ordered CoHg$_{0.5}$Cd$_{0.5}$ [Fm$\bar{3}$m] was studied in MACE-MPA-0 (machine-learned potential) (remark: not the ground state; without LO-TO splitting), where its top optical phonon equals 164 cm⁻¹. TaZr2P3 [I4/mmm] was studied in PET-OMat-S (machine-learned potential) (remark: without LO-TO splitting), where its top optical phonon equals 358 cm⁻¹. Within PET-OMat-S (machine-learned potential), ordered Ta$_{0.25}$Nb$_{0.75}$As$_{0.5}$Sb$_{0.5}$ [Pmm2] (remark: without LO-TO splitting) is found to have a top optical phonon of 246 cm⁻¹. HfSi5C6 [P3m1] was studied in PET-OMat-S (machine-learned potential) (remark: without LO-TO splitting), where its top optical phonon equals 892 cm⁻¹. Within PW91, Ca2NH [P-3m1] (remark: without LO-TO splitting) is found to have a top optical phonon of 760 cm⁻¹. Within PET-MAD-S 1.6 (machine-learned potential), Rb$_2$AgBiCl$_6$ (rubidium silver bismuth chloride) [P4/mmm] (remark: without LO-TO splitting) is found to have a top optical phonon of 250 cm⁻¹. InGaAlN$_3$ [Imm2] was studied in DFT-PBEsol (remark: without LO-TO splitting), where its top optical phonon equals 685 cm⁻¹. Within PET-OMAD-S+D3(BJ) (machine-learned potential), ordered In$_{0.5}$Al$_{0.5}$P [P$\bar{4}$m2] (remark: without LO-TO splitting) is found to have a top optical phonon of 426 cm⁻¹. Within DFT-PBEsol, ringwoodite (dimagnesium silicate) (remark: without LO-TO splitting) is found to have a top optical phonon of 810 cm⁻¹. Experiment gives it a highest zone-centre phonon of 834 cm⁻¹ (Raman). Within vdW-DF-cx, PdAs$_2$ (palladium diarsenide) [I4/mmm] (remark: without LO-TO splitting) is found to have a top optical phonon of 178 cm⁻¹. Within rigid-ion Morse (force field), ilmenite zinc tin trioxide ((0001) in-plane biaxial strain of +3%, no out-of-plane cell relaxation) (remark: without LO-TO splitting) is found to have a top optical phonon of 712 cm⁻¹. TiHfCN [P4/mmm] ((001) in-plane biaxial strain of +2.25%, no out-of-plane cell relaxation) was studied in MACE-MPA-0 (machine-learned potential) (remark: without LO-TO splitting), where its top optical phonon equals 537 cm⁻¹. NbMoN$_2$ [P$\bar{6}$m2] was studied in DFT-PBEsol (remark: without LO-TO splitting), where its top optical phonon equals 643 cm⁻¹. Within DFT-PBEsol, wurtzite CdSe [P63mc] (-0.8% biaxial strain in the (11-20) plane) (remark: without LO-TO splitting) is found to have a top optical phonon of 188 cm⁻¹. Within DFT-PBEsol, C40 chromium disilicide [P6$_2$22] (uniaxially strained by +3% along [0001]) (remark: without LO-TO splitting) is found to have a top optical phonon of 465 cm⁻¹. Experimentally, CrSi2 (P6222) has a highest zone-centre phonon of 456 cm⁻¹ (the highest Raman-active mode, at 295 K, by Raman spectroscopy, on a single crystal). Within DFT-PBEsol, BaAlGeH [P3m1] (uniaxially strained by -1.5% along [0001]) (remark: without LO-TO splitting) is found to have a top optical phonon of 1246 cm⁻¹. Experiment gives unstrained BaAlGeH (P3m1) a highest zone-centre phonon of 1250 cm⁻¹ (powder, infrared and inelastic neutron scattering). In$_2$GaSb$_2$P [Cm] was studied in DFT-PBE (remark: without LO-TO splitting), where its top optical phonon equals 316 cm⁻¹. MgHfTa$_2$O$_8$ [C2] was studied in SevenNet-l3i5 (machine-learned potential) (remark: without LO-TO splitting), where its top optical phonon equals 808 cm⁻¹. Within DFT-PBEsol, ordered BaHf$_{0.5}$Zr$_{0.5}$O$_3$ [P4/mmm] (uniaxially strained by -1% along [110]) (remark: without LO-TO splitting) is found to have a top optical phonon of 729 cm⁻¹. Within DFT-PBE, Ni$_3$In [Pm$\bar{3}$m] (remark: without LO-TO splitting) is found to have a top optical phonon of 240 cm⁻¹. TaW$_4$Ti$_3$ [Cmmm] was studied in PET-MAD-S 1.6 (machine-learned potential) (remark: without LO-TO splitting), where its top optical phonon equals 212 cm⁻¹. GeSi7 [P-4m2] (-2% biaxial strain in the (001) plane) was studied in DFT-PBE (remark: without LO-TO splitting), where its top optical phonon equals 508 cm⁻¹. Within MACE-MPA-0 (machine-learned potential), Ag$_2$AuSn [Pm] (remark: without LO-TO splitting) is found to have a top optical phonon of 127 cm⁻¹. alpha-germanium(II) telluride [R3m] was studied in DFT-PBEsol (remark: without LO-TO splitting), where its top optical phonon equals 119 cm⁻¹. Experimentally, it has a highest zone-centre phonon of 123 cm⁻¹ (Raman). Within GFN1-xTB (tight binding), SiGe [P1] (at 5 GPa) (remark: without LO-TO splitting) is found to have a top optical phonon of 420 cm⁻¹. In experiments on Si0.5Ge0.5 (diamond-type random alloy, Fd-3m), the highest zone-centre phonon is 490 cm⁻¹ (film, 300 K, Raman scattering). Within DFT-PBE, CaY [Pm$\bar{3}$m] (uniaxially strained by -3% along [110]) (remark: without LO-TO splitting) is found to have a top optical phonon of 178 cm⁻¹. Within MACE-MPA-0 (machine-learned potential), ordered Mg$_{0.5}$Zn$_{0.5}$O [P4/mmm] (remark: without LO-TO splitting) is found to have a top optical phonon of 460 cm⁻¹. Within MACE-MPA-0 (machine-learned potential), YPdSn [F$\bar{4}$3m] (remark: without LO-TO splitting) is found to have a top optical phonon of 137 cm⁻¹. MgSiN$_2$ (magnesium silicon nitride) [P3m1] was studied in PET-OMAD-S (machine-learned potential) (remark: without LO-TO splitting), where its top optical phonon equals 1029 cm⁻¹. Experiment gives MgSiN2 (wurtzite-derived orthorhombic, Pna21) a highest zone-centre phonon of 1026 cm⁻¹ (powder, Raman). Within DFT-PBEsol, double perovskite Ba$_2$ScNbO$_6$ (-0.8% equibiaxial strain in (001)) (remark: without LO-TO splitting) is found to have a top optical phonon of 807 cm⁻¹. Within PET-OMat-S (machine-learned potential), Bi$_2$RuAlO$_6$ [P4/mmm] (remark: without LO-TO splitting) is found to have a top optical phonon of 667 cm⁻¹. Within PET-OMat-S (machine-learned potential), ordered Sn$_{0.5}$Ge$_{2.5}$V$_2$ [Imm2] (remark: without LO-TO splitting) is found to have a top optical phonon of 299 cm⁻¹.